Computed values

Formula & Symmetry & observed & Theory & Average volume per atom [Å^3/atom] \\
\hline
C4H12I4N2 & #2 & volume 14.31 Å³/atom (85 K, diffraction) & rVV10 & 14.4 \\